First-principles data

| crystal | space group | system | theory | remark | result | expt. |
|---|---|---|---|---|---|---|
| GeMgO3 ilmenite | - | Lu_Mg defect, site fraction 1/8 | rev-vdW-DF2 | - | computed max. energy gap near E_F 3.454 eV; computed energy gap between occupied and unoccupied states 0.000 eV | undoped GeMgO3 (Pbca): optical gap = 5.68 eV (polycrystal, 295 K, diffuse reflectance) |
| ZnMoO4 | P21/c | Nb substituting for Mo, 1 in 4 | HSE06 | - | computed max. energy gap near E_F 4.675 eV; computed energy gap between occupied and unoccupied states 0.736 eV; net magnetic moment of the simulation cell (spin only) 1 μB; maximum spin magnetic moment on a single atom 0.412 μB | undoped ZnMoO4 (P2/c): band gap = 3.17 eV (powder, diffuse reflectance) |
| ordered SnS0.5Te0.5 | Pmc2_1 | Cl_Te defect, site fraction 1/8 | HSE06 | - | computed max. energy gap near E_F 0.241 eV; computed energy gap between occupied and unoccupied states 0.000 eV | - |
| Ge2Si | C2 | - | rSCAN | - | computed max. energy gap near E_F 1.044 eV; computed energy gap between occupied and unoccupied states 1.044 eV | - |
| ilmenite-type O3SnZn | R-3 | Ag_Sn defect, site fraction 1/8 | HSE06 | doubtful | computed max. energy gap near E_F 1.052 eV | undoped O3SnZn (R-3): band gap = 3.7 eV (powder, optical absorption) |
| Ba3O4Pt | I4/mmm | Fe_Pt defect, site fraction 1/4 | HSE06 | doubtful | computed max. energy gap near E_F 1.874 eV | - |
| N3Sr3V | Cmcm | - | r2SCAN | - | computed max. energy gap near E_F 1.059 eV; computed energy gap between occupied and unoccupied states 1.059 eV | - |
| Ba2LaRuO6 | P-1 | - | HSE06 | not the ground state | computed max. energy gap near E_F 2.205 eV; computed energy gap between occupied and unoccupied states 2.205 eV | - |
| ordered InTe0.125S0.375Se0.5 | Pm | - | r2SCAN+D3(BJ) | - | computed max. energy gap near E_F 0.987 eV; computed energy gap between occupied and unoccupied states 0.987 eV | - |
| ordered GaSe0.5S0.5 | R-3m | neutral Ga_S defect, 32 atoms per supercell | HSE06+D3(BJ) | - | computed max. energy gap near E_F 0.348 eV; computed energy gap between occupied and unoccupied states 0.000 eV | - |
| gahnite (Al2O4Zn) | - | Rh_Zn defect, site fraction 1/8 | HSE06 | - | computed max. energy gap near E_F 3.950 eV; computed energy gap between occupied and unoccupied states 3.950 eV; net magnetic moment of the simulation cell (spin only) 3 μB; maximum spin magnetic moment on a single atom 2.296 μB | - |
| CoC4N2H4Cl2 | - | sheet | r2SCAN+rVV10 | doubtful: the cell isn't fully relaxed | computed max. energy gap near E_F 0.887 eV; computed energy gap between occupied and unoccupied states 0.887 eV | - |
| Al4As6Ga3Sb | Imm2 | - | r2SCAN | - | computed max. energy gap near E_F 1.167 eV; computed energy gap between occupied and unoccupied states 1.167 eV | - |
| As2B5N3 | Cm | Te_As defect (site 1 of 2), site fraction 1/6 | HSE06 | - | computed max. energy gap near E_F 0.353 eV; computed energy gap between occupied and unoccupied states 0.000 eV | - |
| CsPS3 | Immm | Sb substituting for S (5-fold site), 1 in 18 | HSE06 | - | computed max. energy gap near E_F 1.072 eV; computed energy gap between occupied and unoccupied states 1.072 eV; net magnetic moment of the simulation cell (spin only) 1 μB; maximum spin magnetic moment on a single atom 0.296 μB | - |
| AgGa2NaS4 | I-4 | neutral Ag_Ga defect (site 1 of 2), 32 atoms per supercell | HSE06 | - | computed max. energy gap near E_F 2.248 eV; computed energy gap between occupied and unoccupied states 0.000 eV; net magnetic moment of the simulation cell (spin only) 2 μB; maximum spin magnetic moment on a single atom 0.277 μB | - |